Computed values

r²SCAN run on tetragonal BaC4O4 (barium squarate) (I41/a) finished: formation energy = -1.23 eV/atom
r²SCAN+rVV10 run on tetragonal NaAgPb5 (P4/mmm) finished: formation energy = -0.04 eV/atom
PBEsol run on orthorhombic LaY3 (Cmcm) finished: formation energy = 0.10 eV/atom
r²SCAN run on calcium ferrite-type NaScTiO4 finished: formation energy = -3.23 eV/atom
r²SCAN+rVV10 run on orthorhombic NaLiY2F8 (Cmcm) finished: formation energy = -4.05 eV/atom
r²SCAN+rVV10 run on TaCoSi (P-62m) finished: formation energy = -0.57 eV/atom
r²SCAN run on rhombohedral Al4C3 (R-3m) finished: formation energy = -0.21 eV/atom; vs experimental value: formation enthalpy -223.4 kJ/mol (powder, 298.15 K, oxygen bomb combustion calorimetry)
PBEsol run on cubic SrAlTcO6 (F-43m) finished: formation energy = -2.20 eV/atom